Calculated properties

1. zinc-blende InP (F-43m), biaxially strained by +1% in the (001) plane: hybrid DFT (HSE06) calculated smallest direct gap 0.919 eV [lab value: unstrained InP (sphalerite, F-43m): band gap = 1.35 eV (at Γ)]
2. AlIn3P2As2 (R3m), in the unit cell of Ga3AlP2As2: DFT (PBE) calculated smallest direct gap 1.239 eV
3. Al2ScIn3N6 (P31m), under uniaxial strain of -2.4% in the [11-20] direction, other dimensions fixed: HSEsol calculated smallest direct gap 2.223 eV
4. Te2V2O9 (Fdd2): hybrid DFT (HSE06) calculated smallest direct gap 3.362 eV [lab value: optical gap = 2.0 eV (roughly, from the cutoff near 620 nm, at an unstated temperature, by optical transmission, on a single crystal)]
5. Ga2InP3 (P3m1): GLLB-SC calculated smallest direct gap 1.883 eV
6. Cd2ZnS2Se (P3m1): GW (G0W0 from PBE) calculated smallest direct gap 1.187 eV
7. Zr2BaPbO6 (P4/mmm), under uniaxial strain of +1% in the [100] direction: hybrid DFT (HSE06) calculated smallest direct gap 4.774 eV
8. Zn3CdS2SeTe (Cm): DFT (PBEsol) calculated smallest direct gap 0.393 eV
9. TaGaCaSrO6 (I-4): mBJ calculated smallest direct gap 5.460 eV
10. Zn3MgO4 (Pm), biaxially strained by -0.75% in the (010) plane: DFT (r2SCAN) calculated smallest direct gap 1.630 eV [lab value: Mg0.25Zn0.75O (alloy, wurtzite, P63mc): band gap = 3.8 eV (film, 300 K, optical absorption)]
11. Al2CS (P3m1), -2.4% biaxial strain in the (11-20) plane: LDA (VWN) calculated smallest direct gap 2.320 eV
12. ZrSiC2 (P63mc): DFT (PBEsol) calculated smallest direct gap 0.873 eV